DFT results

Within HSE06, orthorhombic BaAg2VS4 (010) [I222] (t_film = 3.5 Å) is found to have a largest spin moment on one atom of 1.013 μB. Within HSE06, Ir_Mg in tetragonal MgC2 [P42/mnm] (site fraction 1/16) (remark: doubtful: the result may have an error that comes from the set-up or the analysis) is found to have a largest spin moment on one atom of 0.633 μB. Within r2SCAN+rVV10, orthorhombic CrSbSe3 [Pnma] is found to have a largest spin moment on one atom of 3.035 μB. Within WC, triclinic CuV2O6 [P-1] is found to have a largest spin moment on one atom of 0.522 μB. Measurements on CuV2O6 (P-1) find an ordered moment of 0.72 μB (for Cu, assuming one of two possible magnetic structures, extrapolated to 0 K, by neutron diffraction, on a powder). Lu_Hf in tetragonal Ba2HfO4 [I4/mmm] (site fraction 1/5) was studied in PBEsol, where its largest spin moment on one atom equals 0.176 μB. Within PBEsol, orthorhombic perovskite LaMnO3 (remark: doubtful: the moment doesn't fit the electron count, so bands are partly filled on this k-mesh) is found to have a largest spin moment on one atom of 3.253 μB. In experiments on LaMnO3 (Pnma), the ordered moment is 3.7 μB (for Mn). Within PBEsol, orthorhombic Cs8LiNi11S16 [Amm2] (remark: doubtful: the moment doesn't fit the electron count, so bands are partly filled on this k-mesh) is found to have a largest spin moment on one atom of 0.223 μB. rhombohedral Np2NSb (11-20) [R-3m] (t_film = 8.3 Å) was studied in LDA (remark: doubtful: the result may have an error that comes from the set-up or the analysis), where its largest spin moment on one atom equals 3.020 μB. Within PBEsol, tetragonal Ti3IrCo2 (110) [P4/mmm] (t_film = 8.3 Å) (remark: doubtful) is found to have a largest spin moment on one atom of 0.000 μB and a spin polarisation near the Fermi level of -0.10 %. Mo_Cu in 3R-CuGaO2 (dopant: Mo, 25%) was studied in r2SCAN+rVV10 (remark: doubtful: the result may have an error that comes from the set-up or the analysis), where its largest spin moment on one atom equals 2.397 μB. Within r2SCAN, rhombohedral Co2AgAl2 [R3m] is found to have a largest spin moment on one atom of 1.657 μB. V_Pt⁰ (next to 4 Cr and 8 Pt) in tetragonal YCrPt6 [P4/mmm] (cell size N_atoms = 32) was studied in HSE06, where its largest spin moment on one atom equals 3.462 μB. Within r2SCAN+rVV10, trigonal Mo2VSe2Te4 [P3m1] is found to have a largest spin moment on one atom of 1.261 μB. Within HSE06, cubic CrNi3Te4 [P-43m] is found to have a largest spin moment on one atom of 2.985 μB. Within PBEsol+U, monoclinic NdSc3O8 [Cm] is found to have a largest spin moment on one atom of 2.843 μB. Within r2SCAN, tetragonal Sr2MnO3Cl (100) [P4/nmm] (t_film = 7.7 Å) is found to have a largest spin moment on one atom of 3.418 μB. Within HSE06, rhombohedral HoOF is found to have a largest spin moment on one atom of 3.951 μB. monoclinic Sr2CeIrO6 [P21/c] was studied in HSE06, where its largest spin moment on one atom equals 0.523 μB. Within r2SCAN, rhombohedral NiGaO3 (100) [R-3] (t_film = 8.2 Å) is found to have a largest spin moment on one atom of 0.907 μB. Within PBEsol+U, trirutile NiTa2O6 is found to have a largest spin moment on one atom of 1.766 μB. Experimentally, it has an ordered moment of 1.6 μB (for Ni, 1.5 K, neutron powder diffraction). Within r2SCAN, Cs2LiFeCl6 [Fm-3m] (remark: not the ground state) is found to have a largest spin moment on one atom of 4.068 μB. Within PBEsol, orthorhombic SrNiF4 [Cmc21] (remark: not the ground state) is found to have a largest spin moment on one atom of 1.679 μB. orthorhombic CoSO4 [Pnma] was studied in r2SCAN+rVV10 (remark: not the ground state), where its largest spin moment on one atom equals 2.647 μB. In the lab, it shows an ordered moment of 3.84 μB (β, for Co, 4.2 K, neutron diffraction). CrBr2 [P42/mnm] was studied in r2SCAN+SOC, where its largest spin moment on one atom equals 3.830 μB and its largest orbital moment on one atom, in size equals 0.004 μB. Within PBEsol, monoclinic Ba2Cu2Cr2TeS5 [Pm] is found to have a largest spin moment on one atom of 2.832 μB and an energy of mixing from BaCuCrTe3 and BaCuCrS3 in the P21/m structure of 44.08 meV/atom. Within PBEsol, monoclinic Zr2CoS4 (010) [Cm] (t_film = 3.6 Å) is found to have a largest spin moment on one atom of 1.058 μB. Within vdW-DF, a 2D slab of Mg2MnCl6 is found to have a largest spin moment on one atom of 4.619 μB. trigonal BaMnPtO6 (11-20) [P312] (t_film = 7.7 Å) was studied in r2SCAN+rVV10, where its largest spin moment on one atom equals 2.561 μB. Within PBEsol, trigonal RbMgCrBr6 (11-20) [P312] (t_film = 13.3 Å) is found to have a largest spin moment on one atom of 2.867 μB. Within r2SCAN, triclinic Cu3Mo2O9 [P-1] is found to have a largest spin moment on one atom of 0.690 μB. In experiments on Cu3Mo2O9 (monoclinic P2_1/m, P21/m), the ordered moment is 0.74 μB (for Cu, 1.6 K, neutron powder diffraction). Within r2SCAN, triclinic SrV2P4O14 [P-1] is found to have a largest spin moment on one atom of 1.651 μB. Br_O (3-fold site) in monoclinic LuSeO3F [P21/m] (site fraction 1/12) was studied in HISS (remark: doubtful: differences from other cells or methods may come from unequal k-meshes, smearings or other settings), where its largest spin moment on one atom equals 0.171 μB.